Simulation summary

Q: What does WC give for the (10-10) surface plane of niggliite (PtSn) (3.6 Å film)?
A: The WF is 4.51 eV.

Task: estimate the DFT (PBEsol) result for Tl substituting for Hg in MgHgSeTe (R3m) (14.3% Tl).
Answer: a-axis lattice constant 4.437 Å, lattice constant c 21.72 Å, ⟨dNN⟩ (dopant site, 4-fold coordination) 2.922 Å and relative change in mean atomic volume 1.456 %

Q: What does DFT (PBE) give for CoNi3Si8 (#65)?
A: The density of states within about 0.4 eV of the Fermi energy is 0.199 states/eV per atom.

Task: estimate the CHGNet 0.3.0 (machine-learned potential) result for Sn2CGe (100) (#31) (7.8 Å film).
Answer: γ_surf 0.54 J m⁻²

Task: estimate the PBE+D3 result for an ultrathin sheet of GaTeCl (#58) (1 layer).
Answer: IP 6.57 eV

Q: What does DFT (PBEsol) give for L21 MnCo2Si (110) (3.9 Å film)?
A: The mean NN distance is 2.343 Å, the vertical distance between the film's topmost and bottommost nuclei is 2.302 Å and the min. internuclear distance is 2.328 Å.

Q: What does PET-OMat-S (machine-learned potential) give for CuGaAl (#216)?
A: The isotropic aggregate VP is 4.800 km s⁻¹, the speed of sound (shear waves, polycrystal) is 2.391 km s⁻¹ and the elastic Debye temperature θD is 316.3 K.

Task: estimate the MACE-MPA-0 (machine-learned potential) result for TaNbAsP (#156).
Answer: formation energy per atom -0.75 eV per atom

Task: estimate the DFT (PBEsol) result for rutile-type RhO2 (001) (6.2 Å film).
Answer: mean NN distance 1.883 Å, vertical distance between the film's topmost and bottommost nuclei 4.748 Å and min. internuclear distance 1.863 Å

Task: estimate the DFT (PBEsol) result for a neutral Ga vacancy (site 2 of 2) in CuGa5Se8 (#111) (28-atom cell).
Answer: average outward displacement of the defect's nearest neighbors -0.142 Å and largest displacement magnitude among host-lattice atoms 0.147 Å

Task: estimate the r2SCAN meta-GGA result for Ti2TaMoC4 (#8).
Answer: density of states within about 0.4 eV of the Fermi energy 0.341 states/eV per atom

Task: estimate the DFT (PBE) result for RuNiGeSi (001) (#4) (14.3 Å film).
Answer: γ_surf 1.54 J m⁻²

Task: estimate the DFT (PBEsol) result for a neutral Ga vacancy (site 2 of 2) in InGaAl2N4 (#8) (32-atom cell).
Answer: theoretical widest band gap in the vicinity of the Fermi level 0.800 eV and theoretical energy of the lowest unoccupied state relative to the highest occupied state 0.000 eV

Task: estimate the DFT (PBE) result for an ultrathin sheet of MoSSe (remark: doubtful).
Answer: conduction band minimum below the vacuum level 4.33 eV

Task: estimate the DFT (PBE) result for the (11-20) surface of AlBN2 (P3m1) (4.3 Å film).
Answer: γ_surf 1.35 J m⁻²

Task: estimate the DFT-LDA result for the (10-10) surface of 2H-SiC (P63mc) (16.1 Å film, hydrogen-capped).
Answer: IP 4.89 eV

Task: estimate the DFT (PBEsol) result for a neutral Sn-on-Mg antisite defect (site 1 of 2) in Mg2SnSiN4 (#82) (32-atom cell).
Answer: average outward displacement of the defect's nearest neighbors 0.148 Å and largest displacement magnitude among host-lattice atoms 0.415 Å

Q: What does DFT (PBEsol) give for EuCd2As2 (0001) (#164) (21.8 Å film) (remark: doubtful)?
A: The density of states within about 0.2 eV of the Fermi energy is 0.315 states/eV per atom and the spin polarisation near the Fermi level is 87.30 %.

Q: What does vdW-DF-C09 give for SrCaZnWO6 (#7)?
A: The hole eff. mass (directional harmonic avg.) is 0.925 m0 and the enthalpy of mixing ΔH_mix from the P21/c end members Sr2ZnWO6 and Ca2ZnWO6 is 11.03 meV per atom.

Task: estimate the DFT-LDA result for HfNI (#166).
Answer: CBM effective mass 1.03 m0

Task: estimate the DFT-LDA result for a slab model of the (100) surface of SnSb (about 9 Å thick, with Ge for the outermost Sn).
Answer: theoretical E_gap 0.00 eV

Q: What does MACE-MPA-0 (machine-learned potential) give for Sr3ZrTiRuO9 (#156)?
A: The elastic Debye temperature θD is 520.0 K.

Task: estimate the DFT (PBE) result for W2AlN (10-10) (#194) (4.9 Å film).
Answer: γ_surf 1.84 J m⁻²

Q: What does DFT (PBEsol) give for a slab model of the (001) surface of CoAl2 (about 8 Å thick, with Ru for the outermost Al)?
A: The mean NN distance is 2.470 Å, the thickness d from the bottommost to the topmost atom is 6.775 Å and the nearest-neighbour distance from a substitution site to the rest of the slab is 2.504 Å.

Q: What does PET-OMAD-S (machine-learned potential) give for TiMo2 (Fmmm)?
A: The cell volume per atom is 15.4 A^3/atom.

Task: estimate the DFT (PBEsol) result for Ce2ZrO6 (10-10) (#164) (13.0 Å film).
Answer: conduction band minimum below the vacuum level 3.60 eV

Task: estimate the PBE+D3(BJ) result for CdI2-type MgI2 (#164).
Answer: cell volume per atom 33.5 A^3/atom
When MgI2 (P-3m1) is measured, the volume is 34.18 Å³/atom (150 K, diffraction).

Task: estimate the WC result for SrCaTiMnO6 (#47) (remark: doubtful: it includes the strain energy of another functional's geometry).
Answer: formation energy per atom -2.77 eV per atom

Task: estimate the DFT (PBE) result for a neutral Co vacancy (site 1 of 3) in CoNiAl2 (Imm2) (24-atom cell).
Answer: density of states within about 0.4 eV of the Fermi energy 0.494 states/eV per atom, spin polarisation near the Fermi level 1.44 %, total magnetization of the cell 2.059 Bohr magnetons and maximum local spin moment 0.615 Bohr magnetons

Task: estimate the GLLB-SC result for BiSeCl (#62).
Answer: theoretical E_gap 2.95 eV

Q: What does revPBE give for wurtzite GaN (10-10) (#186) (8.4 Å film)?
A: The conduction band minimum below the vacuum level is 3.78 eV.
In experiments on it, the electron affinity is 4.06 eV ((10-10) face, scanning tunnelling spectroscopy in vacuum).

Q: What does PET-OMat-S (machine-learned potential) give for the (100) surface of TaWN2 (Imm2) (8.8 Å film)?
A: The γ_surf is 2.15 J m⁻².